Computed values

Crystal	Symmetry	Method	Calculated bandgap [eV]	experiment
Cu3PSe4	I-42m	r2SCAN	0.3	Cu3PSe4 (Pmn21): band gap 1.35 eV (optical band gap)
WSi2P4	R3m	DD-r2SCANH with spin-orbit coupling	0.8	-
Cu16Mg7PtSi8Se24S8	Cm	r2SCANh	0.8	-
Ca4Sn3Te7	R-3m	HSE06 with spin-orbit coupling	1.4	-
Sc6VO12	R-3	r2SCAN	0.0	-
Cs2YSb4O12F	R-3	HSE06	4.1	-
Sc3AlO6	R-3	evGW0	7.7	-
NaMn2FeO6	C2/m	PBE0	3.9	-